First-principles data

## Ta2MoSi6 in C222, no. 21
DFT-PBEsol results
lowest Γ-point phonon frequency excluding acoustic modes (imaginary reported as negative): 128.0 1/cm
electron-phonon coupling parameter: 0.316
300 K electron mean free path: 7.552 nm

## K2TaBiO6 in Fm-3m, no. 225
DFT (LDA) results
lowest Γ-point phonon frequency excluding acoustic modes (imaginary reported as negative): -58.69 1/cm

## A-type Y2O3 in P-3m1, no. 164, +2.4% biaxial strain in the (0001) plane
DFT (r2SCAN) results
lowest Γ-point phonon frequency excluding acoustic modes (imaginary reported as negative): 140.5 1/cm
average ε_∞: 4.135
direction-averaged n(0): 2.033
optical anisotropy Δn (n_e − n_o): -0.027
experiment: unstrained Y2O3 (Ia-3): electronic permittivity = 3.64; unstrained Y2O3 (bixbyite, Ia-3): refractive index = 1.91 (at 589 nm)

## Pb5C3Ge2 in I-4m2
DFT (r2SCAN) results
lowest Γ-point phonon frequency excluding acoustic modes (imaginary reported as negative): 22.87 1/cm

## orthorhombic LaTaO4
DFT (r2SCAN) results
lowest Γ-point phonon frequency excluding acoustic modes (imaginary reported as negative): 54.44 1/cm
average ε_∞: 4.692
direction-averaged n(0): 2.166
experiment: LaTaO4 (monoclinic P21/c): electronic permittivity = 4.63 (ceramic, 300 K, infrared reflectivity fit)

## ordered CdSi0.5Ge0.5P0.5As1.5 in P1, no. 1, on the lattice of Zn2SiGePAs3
PET-OMat-S (machine-learned potential) results
lowest Γ-point phonon frequency excluding acoustic modes (imaginary reported as negative): 30.42 1/cm

## CO2 in R-3m, no. 166
r2SCAN+D3(BJ) results
lowest Γ-point phonon frequency excluding acoustic modes (imaginary reported as negative): 160.1 1/cm

## Au2In2SnSb in R3m, no. 160
DFT-PBEsol results
lowest Γ-point phonon frequency excluding acoustic modes (imaginary reported as negative): 32.01 1/cm
phonon-limited basal-plane resistivity at 300 K: 18.51 μΩ·cm
300 K lattice-scattering resistivity along c: 20.38 μΩ·cm
electron-phonon coupling parameter: 0.531
300 K electron mean free path: 8.022 nm

## alpha-Bi2Te3, -3.6% uniaxial strain along [1-100]
GFN1-xTB (tight binding) results
lowest Γ-point phonon frequency excluding acoustic modes (imaginary reported as negative): 44.06 1/cm

## Ba3Hf2O7 in I4/mmm, no. 139, -0.75% biaxial strain in the (100) plane
DFT (r2SCAN) results
lowest Γ-point phonon frequency excluding acoustic modes (imaginary reported as negative): 64.57 1/cm
average ε_∞: 4.174
direction-averaged n(0): 2.043

## HfNbBN in R3m, no. 160
MACE-MPA-0 (machine-learned potential) results
lowest Γ-point phonon frequency excluding acoustic modes (imaginary reported as negative): 117.0 1/cm

## Ta2Mn3Be in R-3m, no. 166
DFT (r2SCAN) results
lowest Γ-point phonon frequency excluding acoustic modes (imaginary reported as negative): 123.4 1/cm

## Zn2SiO4-III, +0.5% biaxial strain in the (010) plane
DFT (r2SCAN) results
lowest Γ-point phonon frequency excluding acoustic modes (imaginary reported as negative): 68.26 1/cm
average ε_∞: 2.992
direction-averaged n(0): 1.730
experiment: unstrained Zn2SiO4 (R-3): refractive index = 1.72

## CsTl2I3 in P-3m1, no. 164, on the lattice of CsK2I3
hybrid DFT (HSE06) results
lowest Γ-point phonon frequency excluding acoustic modes (imaginary reported as negative): 23.46 1/cm

## delafossite CuInO2 in R-3m, +3.6% shear strain between [0001] and [1-100]
hybrid DFT (HSE06) results
lowest Γ-point phonon frequency excluding acoustic modes (imaginary reported as negative): 124.7 1/cm

## PdO2 in P63mc, no. 186, +1% biaxial strain in the (0001) plane
rev-vdW-DF2 results
lowest Γ-point phonon frequency excluding acoustic modes (imaginary reported as negative): 35.87 1/cm
orientation-averaged phonon thermal conductivity at 300 K: 166.4 W m-1 K-1
lattice thermal conductivity perpendicular to the c axis at 300 K: 247.8 W m-1 K-1
lattice thermal conductivity parallel to c (300 K): 3.533 W m-1 K-1
directionally averaged lattice thermal conductivity at 300 K without isotope scattering: 199.0 W m-1 K-1